TaZn2 in Cmmm, uniaxial strain ε = +0.8% along [001]; PET-OMat-S (machine-learned potential); ΔE vs. the undeformed cell: 0.466 meV atom⁻¹; stress along the uniaxial loading direction (positive for tension): 1.298 GPa
RbSmMnS3 in Cmcm; DFT (PBE) (remark: 4f levels left out); calculated gap between occupied and unoccupied bands at the sampled k-points (may overestimate the band gap, reported as 0 below 0.1 eV): 1.16 eV
CsCl-type CdAg; optB88-vdW; formation enthalpy: -0.05 eV/atom [experiment: formation enthalpy = -10.9 kJ/mol (298 K)]
Sc2SeTe2, isolated sheet, uniaxially strained in-plane by +3%, normal to a shortest lattice vector; optB88-vdW (remark: doubtful); conduction-band effective mass: 0.58 m0
SnGe2Te3 in P-3m1, (0001)-plane biaxial strain: -1%; DFT (PBEsol); ΔE vs. the undeformed cell: 1.683 meV atom⁻¹; average in-plane normal stress (+ tensile, − compressive): -0.938 GPa
Pb2ZrTiO6 in R3m; DFT (PBE); conduction-band effective mass: 1.48 m0
MoReS2Se2 in Cm, (100)-plane biaxial strain: +1%; PBE+D3(BJ); unit-cell parameter a: 12.36 Å; b-axis length: 3.197 Å; c lattice constant: 5.683 Å; ρ_calc: 7.553 g/cm³; ⟨d_NN⟩: 2.425 Å; d_min(Se–first shell): 2.528 Å
Cu2Ga2SSe3 in C2; DFT-LDA; formation enthalpy: -0.52 eV/atom
Si3C2Ge in Cm, (001)-plane biaxial strain: -2.4%; DFT (PBE) (remark: doubtful); DOS near E_F (about ±0.4 eV): 0.143 states/eV per atom
FeCo2Pd in P4mm, (110)-plane biaxial strain: +1.2%; DFT (PBE); DOS near E_F (about ±0.2 eV): 0.859 states/eV per atom; average Fermi velocity: 3.400 10⁵ m/s; spin polarisation in the vicinity of the Fermi level: -61.82 %; maximum local spin moment: 2.813 Bohr magnetons; ΔE vs. the undeformed cell: 2.027 meV atom⁻¹; average in-plane normal stress (+ tensile, − compressive): 2.283 GPa
KNbO2S in P4mm, (001)-plane biaxial strain: +4.5%; GW (G0W0 from PBE); calculated band gap: 2.64 eV
CoFe in Pm-3m; DFT (PBE); magnetization M: 2.26 μB/atom [experiment: saturation moment per atom = 2.35 μB (CuZn type, 0 K, ordered state)]
CrNb2CN2 in Immm, (001)-plane biaxial strain: +1.2%; DFT (PBEsol); first-shell N bond distance (max.): 2.272 Å; lattice strain Δd/d_0 of the (001) planes: -0.930 %
Ga5ScN6 in Cm; DFT (PBE) (remark: doubtful: it includes the strain energy of another functional's geometry); formation enthalpy: -0.62 eV/atom
Cd3S2Se in P3m1, +1% uniaxial strain along [0001]; HSE06@PBE; calculated direct band gap: 1.431 eV
HgBe3S2Se2 in Pmm2, (010) in-plane biaxial strain of +2%, no out-of-plane cell relaxation; PBEsol+D3(BJ); harmonic mean of the directional hole effective masses: 0.633 m0
TbCoAgB2 in I-4m2; DFT (PBEsol); formation enthalpy: -0.12 eV/atom
W7Mo in P-4m2, uniaxial [110] strain of +2%, laterally clamped; GFN1-xTB (tight binding); ΔE vs. the undeformed cell: 7.961 meV atom⁻¹; stress along the uniaxial loading direction (positive for tension): 6.773 GPa
WTe2, isolated sheet, +1.5% equibiaxial in-plane strain; DFT (PBE); harmonic mean of the directional hole effective masses: 0.387 m0; ΔE vs. the undeformed cell: 4.277 meV atom⁻¹; average in-plane stress σ_2D (+ tensile, − compressive): 1.478 N/m
NbOSe, isolated sheet; PW91 (remark: doubtful); work function φ: 5.32 eV
CdMg2ZnS3Se in Cm, (001)-plane biaxial strain: -1.2%; SevenNet-0+D3(BJ) (machine-learned potential); ΔE vs. the undeformed cell: 1.088 meV atom⁻¹; average in-plane normal stress (+ tensile, − compressive): -0.638 GPa
Ti3TaNb2C6 in P-6m2; DFT (PBEsol); calculated band gap: 0.00 eV
Ni3CuIn2 in P-6m2; PET-OMat-S (machine-learned potential) (remark: without LO-TO splitting); highest Γ-point phonon frequency: 234 cm⁻¹
CdSeMoO6, sheet, -1.5% biaxial strain in its plane; r2SCAN meta-GGA; E_vac − E_VBM: 8.90 eV
ZrTiN2 in P4/mmm; r2SCAN meta-GGA; DOS near E_F (about ±0.2 eV): 0.414 states/eV per atom; average Fermi velocity: 7.387 10⁵ m/s
NbZr3O8 in I4/mmm, at 1.5 GPa; DFT (PBE); atomic volume: 10.9 A^3/atom
rutile-type ZnF2; mBJ; calculated band gap: 6.57 eV [experiment: band gap = 7.0 eV]
h-BN in P63/mmc, -1.5% biaxial strain in the (0001) plane; WC; calculated direct band gap: 3.578 eV [experiment: BN (hexagonal (h-BN), P63/mmc): smallest direct gap = 6.4 eV (film, 300 K, photocurrent spectroscopy)]
rutile CrO2 in P42/mnm, -1.6% biaxial strain in the (110) plane; DFT (PBEsol); magnetization M: 0.67 μB/atom [experiment: unstrained CrO2 (rutile, P42/mnm): saturation moment per atom = 0.69 μB]
NaNdBiI in P4/mmm; MACE-MPA-0 (machine-learned potential); bulk modulus B_0: 35 GPa
In2TeS in Ima2; WC (remark: doubtful: it includes the strain energy of another functional's geometry); formation enthalpy: -0.31 eV/atom
1T'-TaTe2 in C2/m; PBE+D3(BJ); unit-cell parameter a: 14.50 Å; b-axis length: 3.605 Å; c lattice constant: 9.247 Å; ρ_calc: 9.573 g/cm³; ⟨d_NN⟩: 2.739 Å; lattice angle β of the conventional cell: 110.1 degrees [experiment: a = 14.76, b = 3.63, c = 9.32 Å (X-ray diffraction at room temperature, on the paper's own axes), density = 9.4 g/cm³]